* Ta11W3Pt2Se2 (P4mm): r2SCAN+rVV10 mean atomic volume 17.5 Å^3/atom
* CaCu5-type LaCo5: r2SCAN mean atomic volume 14.7 Å^3/atom; vs experiment: volume = 14.96 Å³/atom (diffraction)
* NiSeO4 (Cmcm): PBE+U mean atomic volume 12.4 Å^3/atom; vs experiment: volume = 11.58 Å³/atom (diffraction)
* BaHf6S8 (P-6): r2SCAN mean atomic volume 19.9 Å^3/atom
* LuFeNi (Imma): r2SCAN mean atomic volume 15.2 Å^3/atom
* Zn2Ni3FeO8 (C2/m): r2SCAN mean atomic volume 10.0 Å^3/atom
* K2Cu3FeS4 (C222): r2SCAN mean atomic volume 19.4 Å^3/atom
* Fe4O5(OH)3 (Pm): r2SCAN+U mean atomic volume 9.1 Å^3/atom